Computed values

orthorhombic Ca2PdNiZn (Imm2, #44) / HSE06 hybrid DFT (remark: without LO-TO splitting) / highest zone-center phonon frequency 203 cm⁻¹
3R-MoSe2 (R3m), +0.5% uniaxial strain along [1-100] / PET-MAD-S 1.6+D3(BJ) (machine-learned potential) (remark: without LO-TO splitting) / highest zone-center phonon frequency 354 cm⁻¹ [observed: MoSe2 (bilayer, P63/mmc): highest zone-centre phonon 354 cm⁻¹ (few layers, 2 layers, 4 K, near-resonant Raman)]